Computed values

| crystal | symmetry | case | functional | remark | result | experiment |
|---|---|---|---|---|---|---|
| sigma-Ni2P2O7 | - | - | LDA | not the ground state; doubtful: it includes the strain energy of another functional's geometry | ΔH_f -1.82 eV/atom | - |
| In3Ga4AlN8 | Pm | neutral In self-interstitial, 32-atom host supercell, chemical potentials taken from the elemental phases | r2SCAN | - | defect formation enthalpy ΔH_f 6.74 eV | - |
| Cd2ZnS2Te | Imm2 | (100) surface, 6.2 Å film | vdW-DF-cx | doubtful: it includes the strain energy of another functional's geometry | surface energy σ 0.50 J/m^2 | - |
| MnTe2S6 | C2/m | sheet, 1 layer | r2SCAN+rVV10 | - | EA 5.59 eV | - |
| CoNi2Cu | P4/mmm | - | EAM (force field) | - | bulk modulus K 161 GPa | - |
| In5N3P2(11-20) surface | R3m | 3.7-Å-thick slab | HSE06 | doubtful: it includes the strain energy of another functional's geometry | surface energy σ 0.52 J/m^2 | - |
| Ga7Te10 | R32 | Zr dopant on a Ga site (site 1 of 3), substitution level 1/14 | LAK | - | computed widest gap in the density of states around E_F 0.565 eV; computed highest occupied to lowest unoccupied eigenvalue gap 0.000 eV | - |
| ScSi2TaO8 | I-4 | - | r2SCAN | - | a 4.662 angstrom; cell length c 10.36 angstrom | - |
| PtS | Fm-3m | - | LAK | - | V/N 16.5 Å³/atom | PtS (P42/mmc): volume = 18.36 Å³/atom (diffraction) |
| Hf3Co4Si4 | Immm | - | r2SCAN | - | ΔH_f -0.76 eV/atom | - |
| HfSnPtS6 | P3m1 | neutral S vacancy (site 1 of 6), periodic cell with 36 atoms | N12-SX | - | computed widest gap in the density of states around E_F 0.924 eV; computed highest occupied to lowest unoccupied eigenvalue gap 0.924 eV | - |
| RuPt(11-20) surface | R-3m | 8.1-Å-thick slab | MS-PBEl | - | near-Fermi-level density of states (DOS, window half-width ≈ 0.2 eV) 1.544 states/eV per atom | - |